Calculated properties

crystal & space group & case & theory & remark & result & observed \\
\hline
trigonal ordered Sn$_{0.5}$Si$_{0.5}$P & P3m1 & - & PET-OMat-S (machine-learned potential) & without LO-TO splitting & highest zone-center phonon frequency 491 cm⁻¹ & - \\
L12 Pd$_{3}$Au & - & - & PET-OMAD-S (machine-learned potential) & - & lowest optical phonon at the zone centre (negative if imaginary) 125.1 cm⁻¹ & - \\
germanium(II) selenide & - & 2D form, in-plane strain: -1%, biaxial & PET-OMat-S (machine-learned potential) & - & energy relative to the unstrained cell 1.573 meV/atom; mean in-plane stress, positive in tension -0.441 N/m & - \\
LiNbO3-type manganese metatitanate & - & ε$_{biax}$ = -2.25% in the (0001) plane & MACE-MPA-0 (machine-learned potential) & - & volume 11.2 Å³ per atom & unstrained MnTiO3 (R-3): volume = 10.89 Å³/atom (diffraction) \\
trigonal WMo$_{3}$Se$_{2}$Te$_{6}$ & P3m1 & - & rev-vdW-DF2 & - & lattice constant a 3.475 Å; lattice constant c 27.65 Å; density 8.013 g/cm³; mean distance to the nearest neighbour 2.687 Å & - \\
ZrSeTe & - & 2D form, in-plane strain: +1.5%, biaxial & PBEsol & - & density of states within about 0.2 eV of the Fermi level 0.215 states/eV per atom; energy relative to the unstrained cell 2.384 meV/atom; mean in-plane stress, positive in tension 0.872 N/m & - \\
Mg2CdZnO4 & P4/mmm & -2% uniaxial strain along [110] & PBE & - & calculated smallest direct gap 2.008 eV & - \\
orthorhombic ordered Mg$_{0.5}$Zn$_{0.5}$Br$_{2}$ & Cmmm & - & PBE & without LO-TO splitting & highest zone-center phonon frequency 287 cm⁻¹ & - \\
CoNi & P4/mmm & -0.75% biaxial strain in the (001) plane & MACE-MPA-0 (machine-learned potential) & - & energy relative to the unstrained cell 1.135 meV/atom; mean in-plane stress, positive in tension -2.286 GPa & - \\
tetragonal ordered PbSe$_{0.5}$S$_{0.5}$ & P4/mmm & [001] axis strained uniaxially by +1.6% & PBE & - & energy relative to the unstrained cell 2.400 meV/atom; uniaxial stress, positive in tension 1.673 GPa & - \\
trigonal Ti$_{2}$Si$_{3}$C$_{5}$ & P3m1 & +1% uniaxial deformation along [0001], cell otherwise fixed & PBEsol & doubtful & mean electronic relative permittivity 11.85; long-wavelength refractive index (mean over directions) 3.442 & - \\
TaWS4 & P-3m1 & +2.4% biaxial strain in the (0001) plane & PBE+D3(BJ) & - & lattice constant a 3.305 Å; lattice constant c 23.94 Å; density 7.231 g/cm³; mean distance to the nearest neighbour 2.454 Å; shortest distance from S to its first shell of neighbours 2.440 Å; longest distance from S to its first shell of neighbours 2.470 Å & - \\
orthorhombic Nb$_{2}$Ti$_{6}$Si$_{7}$Ge & Pmmm & +2.25% [100]/[010] shear strain & PBEsol & - & density of states within about 0.4 eV of the Fermi level 0.601 states/eV per atom; energy relative to the unstrained cell 1.735 meV/atom; shear stress 1.728 GPa & - \\
rhombohedral Cs$_{6}$OCl$_{4}$ & R-3c & ε$_{biax}$ = +2% in the (0001) plane & PBE & - & energy relative to the unstrained cell 1.751 meV/atom; mean in-plane stress, positive in tension 0.378 GPa & - \\
triclinic PdPtSe$_{4}$O$_{10}$ & P-1 & - & rVV10 & - & lattice constant a 5.762 Å; lattice constant b 6.721 Å; lattice constant c 7.074 Å; density 5.437 g/cm³; mean distance to the nearest neighbour 1.788 Å & - \\
monoclinic ZrSSe & C2/m & - & rev-vdW-DF2 & doubtful & mean electron effective mass 0.46 electron masses & - \\
rhombohedral KScO$_{2}$ & R-3m & [1-100] axis strained uniaxially by +1.5% & PBEsol & - & energy relative to the unstrained cell 1.784 meV/atom; uniaxial stress, positive in tension 3.010 GPa & - \\
1T-HfS2 & P-3m1 & +3.38% shear strain between [1-100] and [0001] & PBE0 & - & calculated band gap 2.46 eV & unstrained HfS2 (1T octahedral layered, P-3m1): band gap = 1.96 eV \\
tetragonal Tm$_{2}$Ni$_{2}$Sn & P4/mbm & - & PBE & - & volume 19.2 Å³ per atom & - \\
BiSbTe3 & - & sheet, +0.5% biaxial strain in its plane & MACE-MPA-0+D3(BJ) (machine-learned potential) & - & lowest optical phonon at the zone centre (negative if imaginary) 43.73 cm⁻¹ & - \\
hexagonal RuIr & P-6m2 & ε$_{biax}$ = +0.5% in the (10-10) plane & WC & - & density of states within about 0.2 eV of the Fermi level 0.878 states/eV per atom; mean Fermi velocity 5.564 10⁵ m/s & - \\
cubic Ba$_{2}$CrReO$_{6}$ & Fm-3m & - & SevenNet-l3i5 (machine-learned potential) & - & lowest optical phonon at the zone centre (negative if imaginary) 114.0 cm⁻¹ & - \\
monoclinic Si$_{2}$GeN$_{4}$ & P2$_{1}$/m & ε$_{biax}$ = -1.2% in the (100) plane & PET-OMat-S (machine-learned potential) & - & energy relative to the unstrained cell 4.320 meV/atom; mean in-plane stress, positive in tension -5.248 GPa & - \\
monoclinic Sc$_{5}$Al$_{2}$As$_{7}$ & C2/m & - & r2SCAN & - & mean distance from the As site to its 6 nearest neighbours 2.718 Å & - \\
trigonal ordered AgCl$_{0.25}$I$_{0.75}$ & P3m1 & +3% [1-100]/[0001] shear strain & PBE+D3(BJ) & - & energy relative to the unstrained cell 0.401 meV/atom; shear stress 0.137 GPa & - \\
SnGeSeTe & - & 2D form & rev-vdW-DF2 & doubtful & ionization potential 4.05 eV & - \\
monoclinic SnSi$_{3}$C$_{2}$Ge$_{2}$ & Pm & - & rev-vdW-DF2 & - & density of states within about 0.2 eV of the Fermi level 0.267 states/eV per atom & - \\
GeSi2 & P-3m1 & +2% biaxial strain in the (0001) plane & PBEsol & - & volume 21.5 Å³ per atom & - \\
monoclinic RhCoPt$_{2}$ & C2/m & - & PBE & - & net magnetic moment 0.77 μB per atom & - \\
trigonal MgZn$_{2}$S$_{3}$ & P3m1 & - & WC & - & hole mass (harmonic mean over directions) 0.433 m_e & - \\
trigonal Co$_{6}$Ag & P-3m1 & - & PET-OMat-S (machine-learned potential) & - & bulk modulus 166 GPa & - \\
rutile SnO2 & P42/mnm & +1.2% shear strain between [100] and [001] & rigid-ion Morse (force field) & - & energy relative to the unstrained cell 0.675 meV/atom; shear stress 1.505 GPa & - \\